monoclinic Bi7N8O32Ru in P2, (1 0 0)-oriented surface
functional: r2SCAN+rVV10
remark: perhaps lowered by a distortion
γ_surf: 0.50 J/m^2

orthorhombic HfOTi2 in Cmmm, (0 0 1)-oriented surface
functional: r²SCAN
workfunction: 3.65 eV

TiAs2O7 in C2, neutral O vacancy
functional: r2SCAN with the RPA's correction
V_O formation energy (RPA-corrected): 2.17 eV

orthorhombic Al3CuN5P in C222_1, (0 6 1)-oriented surface
functional: r²SCAN
remark: may be polar
γ_surf: 2.52 J/m^2

trigonal ordered AgIn0.5Al0.5O2 in P-3m1
functional: DD-RSH-CAM with spin-orbit coupling
calculated E_gap: 2.75 eV

triclinic O7Sn3Zn in P-1
functional: HSE06
net magnetic moment μ: 0.00 μ_B/atom

tetragonal FeO (iron(II) oxide) in I4/mmm
functional: r2SCAN+U+rVV10
net magnetic moment μ: 0.00 μ_B/atom

trigonal HfIrRu2Ti2 in P-3m1, (10-12)-oriented surface
functional: learned potential, on a structure that it relaxed and DFT didn't
CO adsorption energy from a machine learning potential (structure relaxed with that potential, not DFT): -1.94 eV

tetragonal ordered In0.5Al0.5SiSe3 in I4/mcm
functional: r2SCAN+rVV10
crystallographic density Dx: 3.91 g/cm^3
formation energy ΔEcp relative to the most competing phases: 64 meV per atom
crystal binding energy relative to isolated atoms: 3.82 eV/atom

Ag20Ge10OS20 in P-1
functional: HSE06
E_f: -0.28 eV/atom

Na8SrZnW2N8 in C2
functional: an optimally tuned hybrid (PBE-based)
tuned short-range Fock exchange fraction α: 18.2 %
position variance ⟨r²⟩ − ⟨r⟩² of the tuning Wannier function: 4.26 Å²

monoclinic C14Sc9V6 in C2/m, compare: mixture
functional: RPBE
volume calculated with the RPBE functional: 11.76 Å³ per atom
RPBE formation energy: -0.477 eV/atom

trigonal AlO14Zn13 in P3
functional: r²SCAN
volume: 11.8 Å³ per atom

orthorhombic Ga7GeRu8Ta2 in Amm2
functional: r²SCAN
net magnetic moment μ: 0.00 μ_B/atom

Ti4Mo3Co in R-3m, (01-12) surface
functional: r²SCAN
workfunction: 3.83 eV

orthorhombic GaGe5Pt3 in Pmn2_1, (1 0 0)-oriented surface
functional: r²SCAN
workfunction: 4.67 eV

orthorhombic Pd3S in Cmcm, (1 1 2)-oriented surface
functional: r²SCAN
workfunction: 5.16 eV

orthorhombic Ba2FInSb2 in P2_12_12_1, (1 0 1)-oriented surface
functional: r2SCAN+rVV10
γ_surf: 0.67 J/m^2

monoclinic BaF20Nb6Sr2 in C2/c, neutral Nb vacancy, Nb-rich
functional: r²SCAN
defect formation energy: 1.76 eV

monoclinic ordered Sc0.25Al0.75N in Cm
functional: r²SCAN
volume: 11.3 Å³ per atom

CaGdLuO4 in Pnma
functional: PBEsol ΔSCF, scaled to measurement
estimated energy of the first Ce³⁺ 4f–5d absorption band: 2.52 eV

orthorhombic CrGaMgO4 in Imma
functional: r²SCAN
rigidity modulus: 82 GPa
E-modulus: 213 GPa

tetragonal O4S5ThY2Zn4 in P-4m2, (1 1 8)-oriented surface
functional: r²SCAN
γ_surf: 0.82 J/m^2

cubic AgAl16Hf16Ni31 in I-43m
functional: r²SCAN
incompressibility: 172 GPa

orthorhombic Pd2RhSeTe2 in Pnma, (0 0 1)-oriented surface
functional: PBEsol
workfunction: 4.71 eV

orthorhombic CMo2OS in Cmcm
functional: r²SCAN
net magnetic moment μ: 0.00 μ_B/atom

La3AuO4 in P4/mmm
functional: HSE06
calculated E_gap: 1.56 eV

Er5Pd2Au in Cmcm
functional: r²SCAN
volume: 23.5 Å³ per atom

orthorhombic Ca2Ga2O5 in Ima2, (0 1 0)-oriented surface
functional: r²SCAN
γ_surf: 1.26 J/m^2

SiB3 in Imma, Al on Si's site
functional: r2SCAN, against HSE06's band edges
depth of the deepest CTL from the closest band edge: 1.02 eV
acceptor CTL w.r.t. VBM: 1.16 eV
classical capture barrier: 1.24 eV
acceptor-related emission peak energy: 0.97 eV

tetragonal CaMgS2 in I4_1/amd
functional: HSE06
calculated smallest direct band-gap energy Eg,dir: 3.96 eV

AgHg2GaSe4 in I-4, (101) surface
functional: r²SCAN
γ_surf: 0.30 J/m^2